First-principles data

r²SCAN+D3(BJ) predicts that RuSe2 (space group Pa-3) has a polycrystalline Poisson's ratio ν (Hill average) of 0.222, a longitudinal wave speed cL in a polycrystal of 6.031 km/s, a polycrystalline transverse sound velocity of 3.606 km/s and a Debye temperature from elastic constants of 457.6 K.

HSE06+D3(BJ) gives monoclinic C10H8Br2Fe (space group P21, monoclinic) (at 1 gigapascals) a volume per atom of 10.6 A^3/atom. In the lab, C10H8Br2Fe (P21) at ambient pressure shows a volume of 11.53 Å³/atom (100 K, diffraction).

HSE predicts that orthorhombic ZnSiSb2 (space group Pna21, orthorhombic) has a formation energy per atom of -0.02 eV per atom.

r²SCAN predicts that Ta5WNb6 (space group Immm) has a volume per atom of 17.8 A^3/atom.

GGA-PBEsol gives tetragonal AgHg2AlS4 (space group I-42m, tetragonal) a formation energy per atom of -0.46 eV per atom.

rVV10 gives triclinic C10H6F6N2O2 (space group P-1, triclinic) (remark: doubtful) a directional harmonic mean hole mass ⟨1/mh*⟩⁻¹ of 6.627 m_0.

GGA-PBEsol gives PdCo2PtSn2 (space group P3m1) a DOS within ~0.2 eV of EF of 0.723 states/eV per atom, a spin polarization near the Fermi level of -27.68 %, an isotropic shear modulus μ (Hill approximation) of 32.30 GPa, a Young's modulus E in the Hill approximation of 90.97 GPa, a C11 of 244.9 GPa and a C12 of 166.4 GPa.

SevenNet-0 (machine-learned potential) predicts that Sc2MnAg (space group P4/mmm) has an isotropic shear modulus μ (Hill approximation) of 21.55 GPa, a Young's modulus E in the Hill approximation of 57.05 GPa, a C11 of 83.32 GPa, a C12 of 28.16 GPa, a C13 of 45.24 GPa and a C33 of 84.68 GPa.

GGA-PBEsol predicts that tetragonal digallium trisulfide (space group I41md, tetragonal) (-1% [001] uniaxial strain) has an average electron effective mass of 0.28 m_0.

GGA-PBEsol predicts that V2AgO6 (space group P-1) (at 2 GPa) has a net magnetization of 0.00 μ_B/atom.

r²SCAN gives gamma-MoC (space group P-6m2) (+2% uniaxial strain along [1-100], other dimensions held) a DOS within ~0.2 eV of EF of 0.203 states/eV per atom, a Fermi velocity averaged over the Fermi surface of 5.706 10⁵ m/s, an elastic strain energy of 8.185 meV/atom and a uniaxial stress σ (positive in tension) of 12.37 GPa.

LDA predicts that monoclinic PdGeS4 (space group P2/m, monoclinic) (remark: doubtful: it relaxed to a cell whose proportions differ from the given one's by over 8%) has a volume per atom of 17.1 A^3/atom.

PET-OMat-S (machine-learned potential) gives monoclinic KAgCl3 (space group C2/c, monoclinic) (remark: doubtful: it relaxed to a cell whose proportions differ from the given one's by over 8%) a formation energy per atom of -1.20 eV per atom.

r²SCAN+D3(BJ) predicts that triclinic C12H16NiO2Te8 (space group P-1, triclinic) has a DOS within ~0.4 eV of EF of 0.163 states/eV per atom.

mBJ gives InBiNb2O8 (space group I-4) a calculated minimum direct band gap of 3.690 eV.

PBEsol+SOC predicts that trigonal Co2In3 (space group P-3m1, trigonal) has a DOS within ~0.2 eV of EF of 0.942 states/eV per atom, a max. atomic spin moment ms of 0.361 μ_B and a largest orbital moment magnitude on any atom of 0.038 μ_B.

r²SCAN gives CBr2Se4 (space group Pna21) (remark: doubtful: it includes the strain energy of another functional's geometry) a formation energy per atom of 0.07 eV per atom.

DD-PBE0 predicts that monoclinic C6H14N2 (space group P21/c, monoclinic) ((001) biaxial strain, ε∥ = +2.25%, ε⊥ = 0) has a calculated band gap of 7.87 eV.

LDA predicts that rhombohedral cadmium nitride (space group R-3c, rhombohedral) (remark: doubtful: it includes the strain energy of another functional's geometry) has a formation energy per atom of 0.41 eV per atom. Experiment gives Cd3N2 (Ia-3) a formation enthalpy of 162 kJ/mol (298 K).

r²SCAN predicts that trigonal ZrSiC2 (space group P3m1, trigonal) (+0.75% (0001) biaxial strain) has a cell length a of 3.380 Å, a c lattice constant of 27.29 Å, a density of 4.406 g/cc, a ⟨dNN⟩ of 1.968 Å, a shortest bond length from Si to its first coordination sphere of 1.841 Å and a longest Si bond length in the first coordination shell of 2.031 Å.

v2-sregTM gives Hf2CrIr2CuGa2 (space group P-4m2) a net magnetization of 0.23 μ_B/atom.

PET-OMat-S (machine-learned potential) gives cubic ScIr2Cd (space group Fm-3m, cubic) a volume per atom of 16.9 A^3/atom.

r²SCAN predicts that rhombohedral LiNi5 (space group R32, rhombohedral) (spin polarization neglected) (remark: doubtful: it includes the strain energy of another functional's geometry) has an energy with respect to the ferromagnetically initialized state of 87.41 meV per Ni atom.

HSE predicts that Li2CaPbCl6 (space group R3) (+3% uniaxial strain along [0001]) has an avg. transverse strain εT of -0.452 %.